First-principles data

C28H30O2S2 (P-1), at 1 GPa; LDA; calculated lowest direct bandgap 0.669 eV
kesterite Cu2ZnSnSe4 (I-4), +4.5% shear strain between [100] and [001]; HSE06; calculated lowest direct bandgap 0.702 eV; vs experiment: unstrained Cu2ZnSnSe4 (I-4): band gap = 1.0 eV
HfZrS3Se (Pm); Hartree-Fock; calculated lowest direct bandgap 7.558 eV
Cd3Hg5S4Se4 (P3m1); r2SCAN0; calculated lowest direct bandgap 1.032 eV